Compound  Symmetry  Case  Method  Remark  Result  experimental value
PuCl3  P63/m  (0001) surface, 8.3 Å film  LDA+U  -  maximum local spin moment 4.711 μB  -
GeTe  P2_12_12_1  two-dimensional (2D) nanosheet, number of layers: 2  DFT (LDA)  -  IP 4.96 eV  -
Sn2SrTe3(1 1 0)  Pmc2_1  t_film = 4.0 Å  DFT-PBEsol  -  IP 4.96 eV  -
L12 SnPd3(3 1 1)  Pm-3m  t_film = 6.0 Å  DFT-PBEsol  -  work function 4.60 eV  -
ZrLi2Cs2Se4  C222  neutral Li vacancy defect (site 2 of 2), simulation box of 36 atoms  DFT-r2SCAN  -  average outward displacement of the defect's nearest neighbors 0.143 angstrom; largest host-atom relaxation distance 0.160 angstrom  -
RuSnSe  -  (010) film, about 9 Å thick (on the ordered crystal's own axes), with Te for the outermost Se  DFT-r2SCAN  -  work function 4.45 eV  -
AlAu3Mn2(1 1 0)  P4mm  t_film = 7.1 Å  optB88-vdW  doubtful  spin polarization near the Fermi level -22.33 %  -
NbZrNO3(1 0 0)  P2_1  t_film = 5.0 Å  LDA (VWN)  -  computed min. direct gap 2.518 eV  -
MoTa5N6  P-6  -  DFT-r2SCAN  -  DOS near EF (about ±0.4 eV) 0.282 states/eV per atom  -
MgAu2O4  C2/c  neutral Mg vacancy, 28-atom cell  r2SCAN+D4  -  total spin magnetic moment of the cell 1.998 μB; maximum local spin moment 0.414 μB  -
Sr5BaO6(0 1 0)  C2/m  t_film = 5.5 Å  DFT-PBEsol  -  surface energy per unit area 1.49 J/m^2  -
Mg2Cd2SSe3  Cm  -  DFT-HSE06  -  computed electronic band gap 2.27 eV  -
2H-NbS2  -  P substituting for S, 6.25% P-doped  r2SCAN+D3(BJ)  doubtful: the cells may differ in a second way, such as a distortion that only some of them made, so their differences needn't come from the stated change  DOS near EF (about ±0.4 eV) 0.511 states/eV per atom  -
PtNiGe2  P21/m  (010) surface, 7.2 Å film  DFT-HSE06  -  DOS near EF (about ±0.2 eV) 0.377 states/eV per atom  -
FeMn(11-20)  P-6m2  t_film = 7.3 Å  MEAM (force field)  -  surface energy per unit area 1.92 J/m^2  -
wurtzite SiC  -  Se substituting for C, sublattice concentration 1/36  Hartree-Fock  -  computed widest gap in the density of states around EF 4.414 eV  undoped SiC (2H, P63mc): band gap 3.3 eV (indirect)
SrCaSi  P31m  neutral Sr-on-Ca antisite, 27-atom cell, from the pure elements  DFT-PBEsol  -  formation energy 0.29 eV  -
AgGdMg  P-62m  -  DFT-PBEsol  not the ground state  mean atomic volume 23.2 Å3/atom  -
AlLiSe2  Pna2_1  neutral Se vacancy defect (site 1 of 2), simulation box of 32 atoms  DD-r2SCANH  -  computed widest gap in the density of states around EF 4.262 eV; computed highest occupied to lowest unoccupied eigenvalue gap 4.262 eV  undoped AlLiSe2 (Pna21): band gap 3.6 eV (powder, optical band gap)
Sn2Pd3Sc2(11-20)  R3m  t_film = 11.3 Å  DFT-HSE06  -  DOS near EF (about ±0.2 eV) 0.500 states/eV per atom  -
Ga7AlP8  Cm  neutral P vacancy (site 4 of 8), 32-atom cell  DFT-r2SCAN  -  average outward displacement of the defect's nearest neighbors -0.151 angstrom; largest host-atom relaxation distance 0.366 angstrom  -
Bi2Sr3(11-20)  P-3m1  t_film = 8.4 Å  DFT-HSE06  -  E_vac − E_CBM 3.06 eV  -
Bi2Li2SrBaTe6  Pm  -  MACE-MPA-0 (machine-learned potential)  -  polycrystalline shear wave velocity 1.589 km s⁻¹; θD from the mean sound velocity 161.6 K  -
RhCs4O4  C2/m  -  DFT-r2SCAN  doubtful  hole effective mass mh* harmonically averaged over directions 2.731 m₀  -
Al3Rh2Nb  P4/mmm  -  PET-OMat-S (machine-learned potential)  -  polycrystalline shear modulus in the Voigt-Reuss-Hill approximation 85.88 GPa; E_VRH 220.0 GPa; elastic stiffness c11 290.0 GPa; elastic stiffness c12 94.56 GPa; elastic stiffness c13 127.5 GPa; elastic stiffness c33 230.2 GPa  -
SnSrSeS  Cm  -  DFT-PBEsol  -  mean atomic volume 27.1 Å3/atom  -
VCr8  I4/mmm  -  DFT-r2SCAN  -  lattice constant a 8.531 angstrom; unit-cell edge length c 2.844 angstrom; ρ 7.491 g/cm³; mean NN distance 2.441 angstrom; average distance between Cr and its 8 nearest neighbours 2.460 angstrom  -
Si2CN4  Aea2  Mn substituting for Si, 25% Mn  DFT-PBEsol  -  total spin magnetic moment of the cell 3 μB  -
Rh5Ti(1 0 0)  Cmmm  t_film = 5.7 Å  DFT-PBEsol  -  DOS near EF (about ±0.2 eV) 1.475 states/eV per atom  -
Al4Ta2C5  C2/m  -  DFT-r2SCAN  -  lattice constant a 5.650 angstrom; unit cell dimension b 3.262 angstrom; unit-cell edge length c 13.51 angstrom  -
Zn4S2SeTe  Pmm2  neutral Se-on-Te antisite, 32-atom cell, from the pure elements  DFT (LDA)  doubtful: it includes the strain energy of another functional's geometry  formation energy -0.53 eV  -
BaHAt(1 0 0)  P4/nmm  t_film = 11.8 Å  mBEEF  -  E_vac − E_CBM 1.61 eV  -